When cinnabar HgTe [P3121, No. 152] (temperature: 300, bands: hse06, carriers: holes, doping: 19) is calculated with AMSET without the carriers' screening of phonons (r2SCAN's bands fitted to HSE06's, with spin-orbit coupling), the mobility of holes at 300 K by AMSET is 13 cm²/(V s), the mobility of holes at 300 K by AMSET along the second-best axis is 14 cm²/(V s), the share of polar phonons in the pure crystal's scattering of holes at 300 K is 94 %, the rate at which polar phonons scatter holes in the pure crystal at 300 K is 118.9 per ps, the mobility with 10¹⁹ holes per cm³ at 300 K by AMSET is 13 cm²/(V s) and the conductivity with 10¹⁹ holes per cm³ at 300 K by AMSET is 20 S/cm. When HgTe (F-43m) is measured, the hole mobility is 100 cm²/(V s) (295 K).
When RuSi2 [Cmce] (temperature: 300, carriers: holes, doping: 19) is calculated with AMSET in r2SCAN with spin-orbit coupling, the mobility of holes at 300 K by AMSET is 1152 cm²/(V s), the Seebeck coefficient with 10¹⁹ holes per cm³ at 300 K by AMSET is 100 μV/K and the peak power factor with holes at 300 K by AMSET is 10.8 μW/(cm K²).
When Ag2CdSnTe4 [I-4, No. 82] (temperature: 300, bands: hse06, carriers: holes, doping: 19) is calculated with AMSET without the carriers' screening of phonons (r2SCAN's bands fitted to HSE06's, with spin-orbit coupling), the mobility of holes at 300 K by AMSET is 128 cm²/(V s), the mobility of holes at 300 K by AMSET along the second-best axis is 119 cm²/(V s), the share of polar phonons in the pure crystal's scattering of holes at 300 K is 91 %, the rate at which polar phonons scatter holes in the pure crystal at 300 K is 27.8 per ps, the mobility with 10¹⁹ holes per cm³ at 300 K by AMSET is 81 cm²/(V s) and the conductivity with 10¹⁹ holes per cm³ at 300 K by AMSET is 129 S/cm.
We ran AMSET (r2SCAN's bands fitted to HSE06's, with spin-orbit coupling) on PbS3 [P21/m, No. 11] and found that its mobility of holes at 300 K by AMSET is 137 cm²/(V s), its peak power factor with holes at 300 K by AMSET is 8.5 μW/(cm K²), its Seebeck coefficient with 10¹⁹ holes per cm³ at 300 K by AMSET is 163 μV/K, its peak figure of merit with holes at 300 K for an assumed lattice is 0.21, its mobility of holes at 300 K by AMSET along the second-best axis is 127 cm²/(V s) and its rate at which polar phonons scatter holes in the pure crystal at 300 K is 53.6 per ps.
We ran AMSET without the carriers' screening of phonons (r2SCAN's bands fitted to HSE06's, with spin-orbit coupling) on Cu2CdP8 [P1, No. 1] and found that its mobility of holes at 300 K by AMSET is 121 cm²/(V s), its peak power factor with holes at 300 K by AMSET is 13.7 μW/(cm K²), its Seebeck coefficient with 10¹⁹ holes per cm³ at 300 K by AMSET is 278 μV/K, its peak figure of merit with holes at 300 K for an assumed lattice is 0.33, its mobility of holes at 300 K by AMSET along the second-best axis is 120 cm²/(V s) and its rate at which polar phonons scatter holes in the pure crystal at 300 K is 27.2 per ps.
We ran AMSET without the carriers' screening of phonons (r2SCAN's bands fitted to HSE06's, with spin-orbit coupling) on CuSbTe2 [Pnma, No. 62] (temperature: 300, bands: hse06, carriers: holes, doping: 19) and found that its mobility of holes at 300 K by AMSET is 25 cm²/(V s), its mobility of holes at 300 K by AMSET along the second-best axis is 21 cm²/(V s), its share of polar phonons in the pure crystal's scattering of holes at 300 K is 93 %, its rate at which polar phonons scatter holes in the pure crystal at 300 K is 57.3 per ps, its mobility with 10¹⁹ holes per cm³ at 300 K by AMSET is 23 cm²/(V s) and its conductivity with 10¹⁹ holes per cm³ at 300 K by AMSET is 36 S/cm.
When B1 BaSe (temperature: 300, bands: hse06, carriers: holes, doping: 19) is calculated with AMSET (r2SCAN's bands fitted to HSE06's, with spin-orbit coupling), the mobility of holes at 300 K by AMSET is 11 cm²/(V s), the mobility of holes at 300 K by AMSET along the second-best axis is 11 cm²/(V s), the share of polar phonons in the pure crystal's scattering of holes at 300 K is 97 %, the rate at which polar phonons scatter holes in the pure crystal at 300 K is 226.0 per ps, the mobility with 10¹⁹ holes per cm³ at 300 K by AMSET is 26 cm²/(V s) and the conductivity with 10¹⁹ holes per cm³ at 300 K by AMSET is 41 S/cm.
When TaCoSi [F-43m, No. 216] (temperature: 300, bands: hse06, carriers: holes, doping: 19) is calculated with AMSET without the carriers' screening of phonons (r2SCAN's bands fitted to HSE06's, with spin-orbit coupling), the mobility of holes at 300 K by AMSET is 215 cm²/(V s), the mobility of holes at 300 K by AMSET along the second-best axis is 215 cm²/(V s), the share of polar phonons in the pure crystal's scattering of holes at 300 K is 95 %, the rate at which polar phonons scatter holes in the pure crystal at 300 K is 12.2 per ps, the mobility with 10¹⁹ holes per cm³ at 300 K by AMSET is 120 cm²/(V s) and the conductivity with 10¹⁹ holes per cm³ at 300 K by AMSET is 192 S/cm.
We ran AMSET without the carriers' screening of phonons (r2SCAN's bands fitted to HSE06's, with spin-orbit coupling) on Sc5Pt2Au3Sn3Sb2 [Imm2, No. 44] (temperature: 300, bands: hse06, carriers: holes, doping: 19) and found that its mobility of holes at 300 K by AMSET is 476 cm²/(V s), its mobility of holes at 300 K by AMSET along the second-best axis is 476 cm²/(V s), its share of polar phonons in the pure crystal's scattering of holes at 300 K is 92 %, its rate at which polar phonons scatter holes in the pure crystal at 300 K is 8.2 per ps, its mobility with 10¹⁹ holes per cm³ at 300 K by AMSET is 244 cm²/(V s) and its conductivity with 10¹⁹ holes per cm³ at 300 K by AMSET is 391 S/cm.
When BiCuTe2 [P3m1, No. 156] (temperature: 300, bands: hse06, carriers: holes, doping: 19) is calculated with AMSET without the carriers' screening of phonons (r2SCAN's bands fitted to HSE06's, with spin-orbit coupling), the mobility of holes at 300 K by AMSET is 152 cm²/(V s), the mobility of holes at 300 K by AMSET along the second-best axis is 197 cm²/(V s), the share of polar phonons in the pure crystal's scattering of holes at 300 K is 94 %, the rate at which polar phonons scatter holes in the pure crystal at 300 K is 50.7 per ps, the mobility with 10¹⁹ holes per cm³ at 300 K by AMSET is 141 cm²/(V s) and the conductivity with 10¹⁹ holes per cm³ at 300 K by AMSET is 235 S/cm.
We ran AMSET without the carriers' screening of phonons (r2SCAN's bands fitted to HSE06's, with spin-orbit coupling) on KAg3Sn4Ge3Si3As12 [P1, No. 1] and found that its mobility of holes at 300 K by AMSET is 90 cm²/(V s), its peak power factor with holes at 300 K by AMSET is 18.7 μW/(cm K²), its Seebeck coefficient with 10¹⁹ holes per cm³ at 300 K by AMSET is 333 μV/K, its peak figure of merit with holes at 300 K for an assumed lattice is 0.43, its mobility of holes at 300 K by AMSET along the second-best axis is 68 cm²/(V s) and its rate at which polar phonons scatter holes in the pure crystal at 300 K is 27.5 per ps.
When OsIrAlSi3 [Aea2, No. 41] (temperature: 300, carriers: holes, doping: 19) is calculated with AMSET in r2SCAN with spin-orbit coupling, the mobility of holes at 300 K by AMSET is 454 cm²/(V s), the Seebeck coefficient with 10¹⁹ holes per cm³ at 300 K by AMSET is 185 μV/K and the peak power factor with holes at 300 K by AMSET is 62.2 μW/(cm K²).
When rocksalt YN [Fm-3m, No. 225] (temperature: 300, carriers: holes, doping: 19) is calculated with AMSET, without screening, in r2SCAN with spin-orbit coupling, the mobility of holes at 300 K by AMSET is 126 cm²/(V s), the Seebeck coefficient with 10¹⁹ holes per cm³ at 300 K by AMSET is 246 μV/K and the peak power factor with holes at 300 K by AMSET is 10.5 μW/(cm K²).
We ran AMSET without the carriers' screening of phonons (r2SCAN's bands fitted to HSE06's, with spin-orbit coupling) on Sc3Cu3Sb4 [I-43d, No. 220] (temperature: 300, bands: hse06, carriers: holes, doping: 19) and found that its mobility of holes at 300 K by AMSET is 118 cm²/(V s), its mobility of holes at 300 K by AMSET along the second-best axis is 118 cm²/(V s), its share of polar phonons in the pure crystal's scattering of holes at 300 K is 89 %, its rate at which polar phonons scatter holes in the pure crystal at 300 K is 17.2 per ps, its mobility with 10¹⁹ holes per cm³ at 300 K by AMSET is 98 cm²/(V s) and its conductivity with 10¹⁹ holes per cm³ at 300 K by AMSET is 157 S/cm.
We ran AMSET without the carriers' screening of phonons (r2SCAN's bands fitted to HSE06's, with spin-orbit coupling) on Y3Au3BiSb3 [R3c, No. 161] (temperature: 300, bands: hse06, carriers: holes, doping: 19) and found that its mobility of holes at 300 K by AMSET is 47 cm²/(V s), its mobility of holes at 300 K by AMSET along the second-best axis is 41 cm²/(V s), its share of polar phonons in the pure crystal's scattering of holes at 300 K is 90 %, its rate at which polar phonons scatter holes in the pure crystal at 300 K is 27.2 per ps, its mobility with 10¹⁹ holes per cm³ at 300 K by AMSET is 38 cm²/(V s) and its conductivity with 10¹⁹ holes per cm³ at 300 K by AMSET is 61 S/cm.
We ran AMSET without the carriers' screening of phonons (r2SCAN's bands fitted to HSE06's, with spin-orbit coupling) on Ba2SiSb4 [I-42d, No. 122] (temperature: 300, bands: hse06, carriers: holes, doping: 19) and found that its mobility of holes at 300 K by AMSET is 25 cm²/(V s), its mobility of holes at 300 K by AMSET along the second-best axis is 30 cm²/(V s), its share of polar phonons in the pure crystal's scattering of holes at 300 K is 98 %, its rate at which polar phonons scatter holes in the pure crystal at 300 K is 91.8 per ps, its mobility with 10¹⁹ holes per cm³ at 300 K by AMSET is 23 cm²/(V s) and its conductivity with 10¹⁹ holes per cm³ at 300 K by AMSET is 36 S/cm.
When c-BN (temperature: 300, carriers: holes, doping: 19) is calculated with AMSET in r2SCAN, the mobility of holes at 300 K by AMSET is 423 cm²/(V s), the Seebeck coefficient with 10¹⁹ holes per cm³ at 300 K by AMSET is 420 μV/K and the peak power factor with holes at 300 K by AMSET is 45.4 μW/(cm K²). As measured, BN (F-43m) has a hole mobility of 500 cm²/(V s) (cubic, 300 K).
When CdAs2 [Pna21, No. 33] (temperature: 300, bands: hse06, carriers: holes, doping: 19) is calculated with AMSET without the carriers' screening of phonons (r2SCAN's bands fitted to HSE06's, with spin-orbit coupling), the mobility of holes at 300 K by AMSET is 76 cm²/(V s), the mobility of holes at 300 K by AMSET along the second-best axis is 74 cm²/(V s), the share of polar phonons in the pure crystal's scattering of holes at 300 K is 90 %, the rate at which polar phonons scatter holes in the pure crystal at 300 K is 30.8 per ps, the mobility with 10¹⁹ holes per cm³ at 300 K by AMSET is 49 cm²/(V s) and the conductivity with 10¹⁹ holes per cm³ at 300 K by AMSET is 78 S/cm. In the lab, CdAs2 (I4122) shows a hole mobility of 100 cm²/(V s) (300 K).
When Sb2Te3 [P-3m1, No. 164] (temperature: 300, bands: hse06, carriers: holes, doping: 19) is calculated with AMSET without the carriers' screening of phonons (r2SCAN's bands fitted to HSE06's, with spin-orbit coupling), the mobility of holes at 300 K by AMSET is 735 cm²/(V s), the mobility of holes at 300 K by AMSET along the second-best axis is 950 cm²/(V s), the share of polar phonons in the pure crystal's scattering of holes at 300 K is 96 %, the rate at which polar phonons scatter holes in the pure crystal at 300 K is 18.0 per ps, the mobility with 10¹⁹ holes per cm³ at 300 K by AMSET is 296 cm²/(V s) and the conductivity with 10¹⁹ holes per cm³ at 300 K by AMSET is 475 S/cm. Experimentally, Sb2Te3 (R-3m) has a hole mobility of 270 cm²/(V s) (300 K).
When CsCu3O2 [P-3m1, No. 164] (temperature: 300, bands: hse06, carriers: holes, doping: 19) is calculated with AMSET without the carriers' screening of phonons (r2SCAN's bands fitted to HSE06's, with spin-orbit coupling), the mobility of holes at 300 K by AMSET is 4 cm²/(V s), the mobility of holes at 300 K by AMSET along the second-best axis is 5 cm²/(V s), the share of polar phonons in the pure crystal's scattering of holes at 300 K is 99 %, the rate at which polar phonons scatter holes in the pure crystal at 300 K is 425.6 per ps, the mobility with 10¹⁹ holes per cm³ at 300 K by AMSET is 3 cm²/(V s) and the conductivity with 10¹⁹ holes per cm³ at 300 K by AMSET is 5 S/cm.
We ran AMSET in r2SCAN on Sc2TiO5 [Cmcm] (temperature: 300, carriers: holes, doping: 19) and found that its mobility of holes at 300 K by AMSET is 21 cm²/(V s), its Seebeck coefficient with 10¹⁹ holes per cm³ at 300 K by AMSET is 368 μV/K and its peak power factor with holes at 300 K by AMSET is 13.2 μW/(cm K²).
When AcAs [Fm-3m, No. 225] (temperature: 300, bands: hse06, carriers: holes, doping: 19) is calculated with AMSET without the carriers' screening of phonons (r2SCAN's bands fitted to HSE06's, with spin-orbit coupling), the mobility of holes at 300 K by AMSET is 101 cm²/(V s), the mobility of holes at 300 K by AMSET along the second-best axis is 101 cm²/(V s), the share of polar phonons in the pure crystal's scattering of holes at 300 K is 98 %, the rate at which polar phonons scatter holes in the pure crystal at 300 K is 56.8 per ps, the mobility with 10¹⁹ holes per cm³ at 300 K by AMSET is 85 cm²/(V s) and the conductivity with 10¹⁹ holes per cm³ at 300 K by AMSET is 136 S/cm.
When BeTe [P63mc, No. 186] is calculated with AMSET (r2SCAN's bands fitted to HSE06's, with spin-orbit coupling), the mobility of holes at 300 K by AMSET is 476 cm²/(V s), the peak power factor with holes at 300 K by AMSET is 20.5 μW/(cm K²), the Seebeck coefficient with 10¹⁹ holes per cm³ at 300 K by AMSET is 244 μV/K, the peak figure of merit with holes at 300 K for an assumed lattice is 0.37, the mobility of holes at 300 K by AMSET along the second-best axis is 568 cm²/(V s) and the rate at which polar phonons scatter holes in the pure crystal at 300 K is 6.4 per ps. When BeTe (zincblende, F-43m) is measured, the hole mobility is 20 cm²/(V s) (298 K).
We ran AMSET, without screening, in r2SCAN with spin-orbit coupling on AgScSe2 [P-3m1, No. 164] (temperature: 300, carriers: holes, doping: 19) and found that its mobility of holes at 300 K by AMSET is 93 cm²/(V s), its Seebeck coefficient with 10¹⁹ holes per cm³ at 300 K by AMSET is 159 μV/K and its peak power factor with holes at 300 K by AMSET is 2.8 μW/(cm K²).
We ran AMSET without the carriers' screening of phonons (r2SCAN's bands fitted to HSE06's, with spin-orbit coupling) on TlCuO [I-4m2, No. 119] (temperature: 300, bands: hse06, carriers: holes, doping: 19) and found that its mobility of holes at 300 K by AMSET is 7 cm²/(V s), its mobility of holes at 300 K by AMSET along the second-best axis is 9 cm²/(V s), its share of polar phonons in the pure crystal's scattering of holes at 300 K is 97 %, its rate at which polar phonons scatter holes in the pure crystal at 300 K is 137.8 per ps, its mobility with 10¹⁹ holes per cm³ at 300 K by AMSET is 6 cm²/(V s) and its conductivity with 10¹⁹ holes per cm³ at 300 K by AMSET is 10 S/cm.
When TmTh2Pt2AgSn3 [P3m1, No. 156] (temperature: 300, carriers: holes, doping: 19) is calculated with AMSET in r2SCAN with spin-orbit coupling, the mobility of holes at 300 K by AMSET is 670 cm²/(V s), the Seebeck coefficient with 10¹⁹ holes per cm³ at 300 K by AMSET is 242 μV/K and the peak power factor with holes at 300 K by AMSET is 47.9 μW/(cm K²).
When α-As2Te3 [C2/m, No. 12] (temperature: 300, carriers: holes, doping: 19) is calculated with AMSET, without screening, in r2SCAN with spin-orbit coupling, the mobility of holes at 300 K by AMSET is 270 cm²/(V s), the Seebeck coefficient with 10¹⁹ holes per cm³ at 300 K by AMSET is 225 μV/K and the peak power factor with holes at 300 K by AMSET is 18.4 μW/(cm K²). In experiments on As2Te3 (C2/m), the hole mobility is 80 cm²/(V s) (300 K).
When Y3Au3Bi4 [I-43d, No. 220] (temperature: 300, bands: hse06, carriers: holes, doping: 19) is calculated with AMSET without the carriers' screening of phonons (r2SCAN's bands fitted to HSE06's, with spin-orbit coupling), the mobility of holes at 300 K by AMSET is 92 cm²/(V s), the mobility of holes at 300 K by AMSET along the second-best axis is 92 cm²/(V s), the share of polar phonons in the pure crystal's scattering of holes at 300 K is 88 %, the rate at which polar phonons scatter holes in the pure crystal at 300 K is 15.6 per ps, the mobility with 10¹⁹ holes per cm³ at 300 K by AMSET is 69 cm²/(V s) and the conductivity with 10¹⁹ holes per cm³ at 300 K by AMSET is 111 S/cm.
When FeInGa2 [P21/c, No. 14] (temperature: 300, bands: hse06, carriers: holes, doping: 19) is calculated with AMSET without the carriers' screening of phonons (r2SCAN's bands fitted to HSE06's, with spin-orbit coupling), the mobility of holes at 300 K by AMSET is 114 cm²/(V s), the mobility of holes at 300 K by AMSET along the second-best axis is 97 cm²/(V s), the share of polar phonons in the pure crystal's scattering of holes at 300 K is 98 %, the rate at which polar phonons scatter holes in the pure crystal at 300 K is 19.1 per ps, the mobility with 10¹⁹ holes per cm³ at 300 K by AMSET is 83 cm²/(V s) and the conductivity with 10¹⁹ holes per cm³ at 300 K by AMSET is 133 S/cm.
When half-Heusler YNiBi [F-43m] (temperature: 300, bands: hse06, carriers: holes, doping: 19) is calculated with AMSET without the carriers' screening of phonons (r2SCAN's bands fitted to HSE06's, with spin-orbit coupling), the mobility of holes at 300 K by AMSET is 732 cm²/(V s), the mobility of holes at 300 K by AMSET along the second-best axis is 732 cm²/(V s), the share of polar phonons in the pure crystal's scattering of holes at 300 K is 92 %, the rate at which polar phonons scatter holes in the pure crystal at 300 K is 7.2 per ps, the mobility with 10¹⁹ holes per cm³ at 300 K by AMSET is 385 cm²/(V s) and the conductivity with 10¹⁹ holes per cm³ at 300 K by AMSET is 624 S/cm. When it is measured, the hole mobility is 254.8 cm²/(V s) (polycrystal, 2.6e+19 carriers per cm³, 300 K, Hall mobility).
When MgGa2GeN4 [I-42m, No. 121] (temperature: 300, bands: hse06, carriers: holes, doping: 19) is calculated with AMSET (r2SCAN's bands fitted to HSE06's, with spin-orbit coupling), the mobility of holes at 300 K by AMSET is 87 cm²/(V s), the mobility of holes at 300 K by AMSET along the second-best axis is 83 cm²/(V s), the share of polar phonons in the pure crystal's scattering of holes at 300 K is 64 %, the rate at which polar phonons scatter holes in the pure crystal at 300 K is 12.3 per ps, the mobility with 10¹⁹ holes per cm³ at 300 K by AMSET is 28 cm²/(V s) and the conductivity with 10¹⁹ holes per cm³ at 300 K by AMSET is 44 S/cm.
We ran AMSET without the carriers' screening of phonons (r2SCAN's bands fitted to HSE06's, with spin-orbit coupling) on MgSb2 [I4122, No. 98] (temperature: 300, bands: hse06, carriers: holes, doping: 19) and found that its mobility of holes at 300 K by AMSET is 224 cm²/(V s), its mobility of holes at 300 K by AMSET along the second-best axis is 229 cm²/(V s), its share of polar phonons in the pure crystal's scattering of holes at 300 K is 94 %, its rate at which polar phonons scatter holes in the pure crystal at 300 K is 22.1 per ps, its mobility with 10¹⁹ holes per cm³ at 300 K by AMSET is 147 cm²/(V s) and its conductivity with 10¹⁹ holes per cm³ at 300 K by AMSET is 235 S/cm.